Simulation summary

rhombohedral Ir3CoSb4Te4 (R3, No. 146) was studied in HSE03, where its calculated energy gap equals 1.01 eV.
monoclinic IrFe5 (C2/m, No. 12) was studied in mBEEF, where its calculated energy gap equals 0.00 eV.
ScIrFeGa (F-43m) was studied in PBEsol+DMFT, where its calculated energy gap equals 0.00 eV.
1T-TiS2 (P-3m1) was studied in HSE03, where its calculated energy gap equals 0.44 eV. Experiment gives it a band gap of 0.2 eV (approximate, degenerate semiconductor).
Within DD-r²SCANH, monoclinic PtZrS3Se (Cm, No. 8) is found to have a calculated energy gap of 0.95 eV.
Within hybrid DFT (HSE06), monoclinic ZnAg2GeS4 (Pc, No. 7) is found to have a calculated energy gap of 2.30 eV. Experimentally, ZnAg2GeS4 (phase not stated) has a band gap of 2.5 eV (powder).
Within B1WC, tetragonal CdCu2GeSe4 (I-4, No. 82) (in the Cu2ZnGeSe4 lattice) is found to have a calculated energy gap of 1.10 eV. When unstrained CdCu2GeSe4 (stannite, I-42m) is measured, the band gap is 1.29 eV (300 K, indirect).
monoclinic YBS3 (C2/m, No. 12) was studied in r²SCAN+D3(BJ)-ATM, where its calculated energy gap equals 1.79 eV.
Within AM05, rhombohedral MnCr3Hf2 (R-3m, No. 166) (uniaxial strain ε = +1.2% along [11-20]) is found to have a calculated energy gap of 0.00 eV.
Mg3Hf2TiIr3Al3 (Imm2) (-0.75% biaxial strain in the (001) plane) was studied in hybrid DFT (HSE06), where its calculated energy gap equals 1.53 eV.
Within hybrid DFT (HSE06), trigonal Al3PSb2 (P3m1, No. 156) (uniaxial strain ε = -0.8% along [0001]) is found to have a calculated energy gap of 0.92 eV.
Within DFT (PBEsol), orthorhombic ZnV5 (Cmmm, No. 65) is found to have a calculated energy gap of 0.00 eV.
Within DD-RSH-CAM, CsIO3 (R3m) is found to have a calculated energy gap of 6.19 eV. In the lab, it shows a band gap of 4.2 eV (powder).
argutite (GeO2) (-0.75% (110) biaxial strain) was studied in hybrid DFT (HSE06), where its calculated energy gap equals 3.95 eV. As measured, unstrained GeO2 (rutile, P42/mnm) has a band gap of 4.68 eV (10 K, optical absorption).
Within GFN1-xTB (tight binding), β-Si3N4 (P63/m) (+1.12% shear strain between [0001] and [11-20]) is found to have a calculated energy gap of 4.86 eV. Experimentally, unstrained Si3N4 (amorphous) has a band gap of 5.0 eV (stoichiometric).
tetragonal Ga2ZnMgSr (I-4m2, No. 119) (P = 3 GPa) was studied in hybrid DFT (HSE06), where its calculated energy gap equals 0.00 eV.
Within MS1, trigonal K3F2Cl (P-3m1, No. 164) is found to have a calculated energy gap of 5.53 eV.
tetragonal NaHSeO4 (I-4, No. 82) was studied in DD-r²SCANH, where its calculated energy gap equals 6.90 eV.
monoclinic Sn2PbMgTe4 (P2/m, No. 10) (+3% (001) biaxial strain) was studied in hybrid DFT (HSE06), where its calculated energy gap equals 0.21 eV.
orthorhombic SrBa2O3 (Immm, No. 71) was studied in hybrid DFT (HSE06), where its calculated energy gap equals 3.54 eV.
Within hybrid DFT (HSE06), trigonal Ga3PSb2 (P3m1, No. 156) (under +1.5% shear between [0001] and [11-20]) is found to have a calculated energy gap of 0.00 eV.
hexagonal ordered Ge0.25Si0.75 (P-6m2, No. 187) (-3% (0001) biaxial strain) was studied in SCAN, where its calculated energy gap equals 0.47 eV.
FeSi-type RuSi (uniaxial strain ∥ [001]: +3%, transverse dimensions constant) was studied in DFT (LDA) (remark: doubtful: the gap is so narrow that the bands may be crossed or inverted), where its calculated energy gap equals 0.09 eV. Measurements on unstrained RuSi (P213) find a band gap of 0.26 eV (electrical transport).
Within hybrid DFT (HSE06), cubic PtLaSb (F-43m, No. 216) is found to have a calculated energy gap of 1.05 eV.
Within sX-LDA, TeO3 (R-3c) (at 2 GPa) is found to have a calculated energy gap of 2.88 eV. Measurements on TeO3 (VF3-type rhombohedral (phase I, beta-TeO3), R-3c) at ambient pressure find a band gap of 3.25 eV (powder).
Within hybrid DFT (HSE06), AlN (under +0.75% shear between [0001] and [1-100]) is found to have a calculated energy gap of 5.64 eV. When unstrained AlN (adamantine, P63mc) is measured, the band gap is 6.2 eV (300 K).
trigonal Sn2SSeTe2 (P3m1, No. 156) was studied in rVV10+SOC, where its calculated energy gap equals 0.00 eV.
cubic spinel Ge3N4 was studied in hybrid DFT (HSE06), where its calculated energy gap equals 3.44 eV.
Within hybrid DFT (HSE06), orthorhombic In4SiGeS2Te4 (Amm2, No. 38) (P = 1 GPa) is found to have a calculated energy gap of 0.00 eV.
cubic Rb3TeF (Pm-3m, No. 221) was studied in r²SCAN0, where its calculated energy gap equals 4.02 eV.
Within r²SCAN+D3(BJ), monoclinic Zr2HfS2Se2Te2 (Cm, No. 8) (+1.2% (001) biaxial strain) is found to have a calculated energy gap of 0.00 eV.
Within DFT (PBEsol), YZnAsO (P4/nmm) is found to have a calculated energy gap of 1.17 eV. In experiments on YZnAsO (P4/nmm), the band gap is 1.9 eV (optical).